First-principles data

* BST50 (space group Fm-3m, no. 225): PBE E$_{f}$ -3.11 eV/atom
* delta′-LiAl$_{3}$: r2SCANh E$_{f}$ -0.09 eV/atom
* lithium trivanadate (space group P2$_{1}$/m, no. 11): revPBE E$_{f}$ -2.19 eV/atom
* chalcopyrite CuInS2 (space group I-42d): BEEF-vdW E$_{f}$ -0.50 eV/atom [experimental value: formation enthalpy = -222 kJ/mol (give or take 0.034, from 902 to 1,110 K, by Knudsen-cell mass spectrometry)]
* delafossite cuprous chromite: r2SCAN+U E$_{f}$ -1.75 eV/atom [experimental value: formation enthalpy = -670.8 kJ/mol (delafossite 3R, powder, 298 K, third-law analysis of literature emf data with measured heat capacity)]
* Er2CdS4 (space group Fd-3m): SCAN E$_{f}$ -1.93 eV/atom
* NaSb (space group P2$_{1}$/c, no. 14): optB86b-vdW E$_{f}$ -0.35 eV/atom [experimental value: formation enthalpy = -66.2 kJ/mol (at 298 K)]
* TiCl4 (space group P21/c): rVV10 E$_{f}$ -1.77 eV/atom